First-principles data

With SevenNet-l3i5 (machine-learned potential), we obtain for Mo₂Ni₇ (C2/m, monoclinic) (remark: without LO-TO splitting) a highest optical phonon frequency at Γ of 372 cm^-1.
As measured, Y3Ga5O12 (Ia-3d) has a band gap of 6.6 eV (garnet, 298 K). Calculations on Y3Ga5O12 (Ia-3d) with DFT (r2SCAN) yield a calculated band gap of 4.3 eV.
Calculations on Ru₅Pt₄ (I4/mmm, tetragonal) (uniaxially strained by +2% along [110]) with DFT (r2SCAN) yield a volume of 14 Å³ per atom.
In the lab, unstrained Cu2ZnSnSe4 (tetragonal, I-4) shows a band gap of 1.0 eV. Calculations on kesterite Cu₂ZnSnSe₄ (I4̄, tetragonal) (strained +4.5% in shear between [100] and [001]) with hybrid DFT (HSE06) yield a calculated band gap of 0.7 eV.
Calculations on AgCu₈ (R3̄, rhombohedral) with PET-OMat-S (machine-learned potential) yield a lowest zone-center optical phonon frequency (negative if imaginary) of 82.39 cm^-1.
Calculations on Cd4GeSiO8 (P2/m) (+1.6% biaxial strain in the (010) plane) with hybrid DFT (HSE06) yield a calculated lowest direct band-gap energy E_dir of 2.184 eV.
With DFT (r2SCAN), we obtain for SnPbGe₃Si (Cc, monoclinic) a formation energy per atom of 0.2 eV/atom.
As measured, unstrained NbTe2 (C2/m) has a band gap of 0 eV (a metal, no gap). Calculations on 1T-NbTe₂ (-2.4% axial strain along [112̄0] at fixed cross-section) with HSE06+D3(BJ) yield a calculated band gap of 0.0 eV.
Calculations on TeSe (P1, triclinic) with DFT (PBEsol) yield a volume of 27 Å³ per atom.
Calculations on TiRu₃ (Pm3̄m, cubic) with DFT (r2SCAN) yield a volume of 14 Å³ per atom.
With WC, we obtain for MgCd₂Sc₆In₃ (C2/m, monoclinic) a calculated band gap of 0.0 eV.
With DFT (PBEsol), we obtain for CaCrCl₆ (R3̄, rhombohedral) a formation energy per atom of -1.4 eV/atom.
With PBEsol+DMFT, we obtain for Zr3V3Ir2 (Pmm2) a calculated band gap of 0.0 eV.
With HSE06+D3, we obtain for CFN (Pmmn, orthorhombic) a D_calc of 1.381 g cm⁻³, an avg. NN distance rNN of 1.188 Å, a unit-cell parameter a of 4.499 Å, a lattice constant b of 4.464 Å, a unit-cell parameter c of 5.393 Å and an average distance from the F site to the atoms in its nearest-neighbour shell of 1.256 Å.
Calculations on Li₉NTe₃ (Pm3̄m, cubic) with hybrid DFT (HSE06) yield a D_calc of 3.446 g cm⁻³, an avg. NN distance rNN of 2.357 Å, a unit-cell parameter a of 6.049 Å and an average distance from the Te site to its 10 nearest neighbors of 2.862 Å.
Calculations on hexagonal perovskite BaNiO₃ ((0001) biaxial strain, ε = -1%) with DFT (PBEsol) yield a conduction-band effective mass of 1.23 m_e.
Calculations on Hg₃BiI₃ (Pm, monoclinic) (uniaxially strained by -4.5% along [010]) with PET-MAD-S 1.6 (machine-learned potential) yield a volume of 39 Å³ per atom.
With DFT (r2SCAN), we obtain for Zr4CrN5 (R-3m) (+3.6% uniaxial strain along [0001], other dimensions held) a net magnetization of 0.2 μB/atom.
Calculations on MgCd₅S₆ (C222, orthorhombic) with r2SCANh yield a calculated lowest direct band-gap energy E_dir of 2.521 eV.
With r2SCAN+rVV10, we obtain for GaSb₃S₃Te₃ (Pm, monoclinic) (uniaxially strained by -1.5% along [010]) a R(589 nm) of 53.86 %, a refractive index at 589 nm of 4.618, a refractive index at 193 nm of 1.211 and a 193 nm extinction coefficient of 1.715.
Calculations on Rb₂BaIrO₄ (P4̄m2, tetragonal) with DFT (PBEsol) yield a formation energy per atom of -1.6 eV/atom.
With MACE-MPA-0 (machine-learned potential), we obtain for La₂SbTe (Imma, orthorhombic) a formation energy per atom of -1.5 eV/atom.
When unstrained ZnSe (phase not stated) is measured, the hole mass is 0.6 m_e (300 K, zincblende and wurtzite not distinguished). With MGGAC, we obtain for hexagonal ZnSe (-2.25% axial strain along [11̄00] at fixed cross-section) a harmonic average of the effective mass of holes over crystal directions of 0.461 m_e.
Calculations on NpB₆ (P4/mmm, tetragonal) with DFT (PBEsol) yield a unit-cell parameter a of 4.054 Å, a unit-cell parameter c of 4.056 Å, a D_calc of 7.522 g cm⁻³ and an avg. NN distance rNN of 1.799 Å.